Computed values

PBEsol+D3(BJ) predicts that C9H9NO2 (space group P-1) has a theoretical band gap of 2.72 eV.

GW (G0W0@HSE06) predicts that CsAlS2 (space group C2/c) (-0.75% [010] uniaxial strain) has a theoretical lowest direct bandgap of 5.686 eV.

TASK predicts that GaBNAs (space group Pmm2) has a density of states N(E) averaged over approximately EF ± 0.2 eV of 0.330 states/eV per atom and a mean magnitude of the group velocity on the Fermi surface of 5.761 10⁵ m/s.

r²SCAN predicts that BeHg2Te3 (space group Cmc21) has a cell parameter a of 13.21 Å, a b of 7.645 Å, a cell parameter along the c axis of 7.242 Å, a density of 7.203 g/cm^3 and an average nearest-neighbor distance ⟨dNN⟩ of 2.578 Å.

r²SCAN gives KGdO2 (space group R-3m) a net magnetization of 1.75 Bohr magnetons per atom.

DFT-LDA gives In2AsBi (space group I-42d) (remark: doubtful: it includes the strain energy of another functional's geometry) an E_f of -0.05 eV/atom.

r²SCAN+D3(BJ) predicts that CrIrTe (space group Cmcm) (at 6 GPa) has a maximum first-shell bond length around chromium of 2.732 Å and a volumetric change of -8.198 %.

revTPSS predicts that ordered Si0.5Ge0.5 (space group P3m1) has a harmonic mean of the directional hole effective masses of 0.169 mₑ.

HSE gives CaP4 (space group P21/c) an average electron effective mass of 0.71 mₑ.

EAM (force field) predicts that gold (+1.5% equibiaxial strain in (111), other strain components zero) has a strain energy of 8.215 meV per atom and an average in-plane normal stress (+ tensile, − compressive) of 4.954 GPa.

GGA-PBEsol gives AlB6N7 (space group R3) a mean atomic volume of 9.4 Å³/atom.

GGA-PBEsol predicts that BaAu3Ni2 (space group P6/mmm) (remark: without LO-TO splitting) has a top zone-centre optical mode of 237 cm⁻¹.

GGA-PBEsol gives LaRuMnSi2 (space group I-4m2) an E_f of -0.73 eV/atom.

GGA-PBEsol predicts that Zr3Pd2PtIn3 (space group P-62m) has a density of states N(E) averaged over approximately EF ± 0.2 eV of 0.471 states/eV per atom, an isotropic shear modulus μ (Hill approximation) of 52.59 GPa, an aggregate Young's modulus Y (VRH) of 140.4 GPa, an elastic stiffness constant C11 of 227.7 GPa, an elastic stiffness constant C12 of 99.90 GPa and an elastic stiffness constant C13 of 125.8 GPa.

vdW-DF-C09 gives InAl2B2Sb4P (space group Imm2) (in the unit cell of InAl2B2Sb4As) a harmonic mean of the directional hole effective masses of 0.155 mₑ.

r²SCAN gives Nb3C2 (space group Cmcm) a density of states N(E) averaged over approximately EF ± 0.2 eV of 0.381 states/eV per atom.

RPA@r²SCAN gives CO2 (space group Fm-3m) (at 6 GPa) an enthalpy difference with respect to the Cmce structure of 3628 meV per atom.

HSE06+D3 gives TeSO4 (space group C2/c) (at 8 GPa) a theoretical lowest direct bandgap of 3.950 eV.

vdW-DF2 gives Sr2PdAg (space group P4/mmm) a density of states N(E) averaged over approximately EF ± 0.2 eV of 0.485 states/eV per atom and a mean magnitude of the group velocity on the Fermi surface of 5.735 10⁵ m/s.

When unstrained Sr2CuO2Cl2 (K2NiF4-type body-centred tetragonal, I4/mmm) is measured, a = 3.972, c = 15.613 Å (300 K, neutron diffraction). r²SCAN gives strontium copper oxychloride (space group I4/mmm) (+3% [110] uniaxial strain) a cell parameter a of 4.013 Å, a cell parameter along the c axis of 15.60 Å, a density of 4.520 g/cm^3, an average nearest-neighbor distance ⟨dNN⟩ of 2.423 Å, a shortest Cu–X distance (X in the first shell) of 2.007 Å and a maximum first-shell bond length around copper of 2.007 Å.

r²SCAN0 gives ZnSiSbP (space group I212121) a mean atomic volume of 22.7 Å³/atom.

PET-OMat-S (machine-learned potential) predicts that HfFeNiSi2 (space group I-4m2) has an isotropic shear modulus μ (Hill approximation) of 95.46 GPa, an aggregate Young's modulus Y (VRH) of 244.9 GPa, an elastic stiffness constant C11 of 284.2 GPa, an elastic stiffness constant C12 of 139.5 GPa, an elastic stiffness constant C13 of 134.7 GPa and an elastic stiffness constant C33 of 306.3 GPa.

SCAN gives MnPdNiGa (space group I-4m2) (+2% biaxial strain in the (001) plane, other dimensions held) a theoretical band gap of 0.00 eV.

PET-MAD-S 1.6 (machine-learned potential) predicts that BaRa2In3Si3H3 (space group R3) (remark: without LO-TO splitting) has a top zone-centre optical mode of 980 cm⁻¹.

PET-OMat-S (machine-learned potential) predicts that Zr2TiRh3 (space group Immm) (remark: without LO-TO splitting) has a top zone-centre optical mode of 256 cm⁻¹.

MACE-MPA-0+D3(BJ) (machine-learned potential) predicts that HgMg4Se2Te3 (space group R3m) has a mean atomic volume of 30.7 Å³/atom.

DD-r²SCANH gives C3H5N3O4 (space group Cc) (at 1.5 GPa) a theoretical band gap of 6.94 eV.

r²SCAN gives ordered ZnGa0.5Al0.5 (space group C2/m) a mean atomic volume of 15.5 Å³/atom.

HSE gives CaMgGe2P4 (space group I-4) an E_f of -0.42 eV/atom.

r²SCAN predicts that Mg3WPd12 (space group P4/mmm) has an E_f of -0.38 eV/atom.

HSE predicts that NaAgI6 (space group P-1) (+1.5% isotropic strain within the (001) plane) has an average electron effective mass of 1.32 mₑ.

r²SCAN gives CrPd3Au (space group C2/c) (ferromagnetic configuration) (remark: doubtful: it includes the strain energy of another functional's geometry) an E_f of -0.12 eV/atom.